CaEuSi4 [No. 119]; r²SCAN; theoretical band-gap energy 0.00 eV
molybdenum(III) chloride [No. 59]; GGA-PBE; theoretical band-gap energy 1.43 eV
Cl6Cs2NaV [No. 225]; r²SCAN+rVV10; theoretical band-gap energy 0.85 eV; vs experiment: band gap = 2.64 eV (optical absorption)
aluminium orthovanadate [No. 216]; GGA-PBE; theoretical band-gap energy 3.32 eV
lithium nickel dioxide [No. 14]; HSE06; theoretical band-gap energy 2.62 eV; vs experiment: LiNiO2 (R-3m): band gap = 0.4 eV (powder)
B2 muriate of potash; r²SCAN; theoretical band-gap energy 5.81 eV; vs experiment: KCl (rock salt, Fm-3m): band gap = 8.7 eV (mostly low-temperature values)
AuLiS [No. 67]; HSE06 with spin-orbit coupling; theoretical band-gap energy 1.88 eV
half-Heusler GePtTi [No. 216]; PBE0; theoretical band-gap energy 2.35 eV
BLiO3Zn [No. 9]; HSE06; theoretical band-gap energy 5.45 eV
O7Se2Sr2 [No. 2]; r²SCANh; theoretical band-gap energy 5.33 eV
CsCuSe3Zn2 [No. 40]; HSE06; theoretical band-gap energy 1.23 eV
Ag3ClS [No. 146]; HSE06; theoretical band-gap energy 1.68 eV
CuNbRe2S4 [No. 2]; GGA-PBE; theoretical band-gap energy 0.81 eV
GeTe4Zn2 [No. 82]; HSEsol; theoretical band-gap energy 0.94 eV
BrCdCl [No. 186]; HSE06; theoretical band-gap energy 4.20 eV
LiAgF4 [I4/mcm]; HSE06; theoretical band-gap energy 3.09 eV